Simulation summary

cubic rhenium (space group Pm-3n, #223), non-spin-polarized by DFT (PBE) => compression modulus 356 GPa [measured: Re (hexagonal close-packed, P63/mmc): bulk modulus 360 GPa (ultrasonic)]
ScIr2Si2 (space group P21/c) by r2SCAN meta-GGA => compression modulus 201 GPa
orthorhombic Sc2MgGaSi (scandium magnesium gallium silicide) (space group Pmc2_1, #26) by r2SCAN meta-GGA => compression modulus 83 GPa
hexagonal WMo2C3 (tungsten molybdenum carbide) (space group P-62m, #189) by r2SCAN meta-GGA => compression modulus 377 GPa